With r2SCAN, we obtain for NaBH$_{4}$S$_{4}$ in No. 82 a ρ$_{calc}$ of 1.52 g/cm³ and a cohesive energy per atom of 3.31 eV/atom.
Calculations on NaPbO(OH) in No. 129 with r2SCAN+rVV10 yield a ρ$_{calc}$ of 6.29 g/cm³ and a cohesive energy per atom of 3.81 eV/atom.
Calculations on TaZn$_{3}$ in No. 221 with r2SCAN yield a bulk modulus B$_{0}$ of 146 GPa.
Calculations on Ni$_{2}$ZnAl in No. 225 with r2SCAN yield a ρ$_{calc}$ of 7.47 g/cm³, an E$_{compound}$ − E$_{competing}$ phases of 7 meV atom⁻¹, a cohesive energy per atom of 4.05 eV/atom and a DOS at E$_{F}$ of 0.50 per eV per atom.
Calculations on PtPoO$_{4}$ in No. 14 with r2SCAN+rVV10 yield a formation energy of -0.89 eV/atom.
Calculations on KNaMn2O4 in P21/m with r2SCAN+U+rVV10 yield a formation energy of -1.99 eV/atom.
Calculations on Sr4Ni2V2O11 in R32 with r2SCAN yield a V/N of 13.2 A^3/atom.
Calculations on Tl$_{2}$InNbTe$_{4}$ in No. 121 with r2SCAN+rVV10 yield a formation energy of -0.34 eV/atom.
With PBE, we obtain for KNiCrF6 in P4/nmm a largest local moment of 2.37 Bohr magnetons, a saturation magnetization of 0.46 T and a ferromagnetic stabilization energy relative to the lowest competing magnetic order of 5 meV per magnetic atom.
With r2SCAN+rVV10, we obtain for MnIr$_{2}$Se$_{4}$ in No. 227 a formation energy of -0.49 eV/atom.
Calculations on BiCdS$_{2}$Cl in No. 62 with GW (G0W0 from HSE06) yield a calculated electronic band gap of 3.16 eV.
Experiment gives Ba2LaBiO6 (C2/m) a band gap of 1.6 eV (optical absorption). With r2SCANh, we obtain for Ba$_{2}$LaBiO$_{6}$ in No. 225 a calculated electronic band gap of 3.81 eV.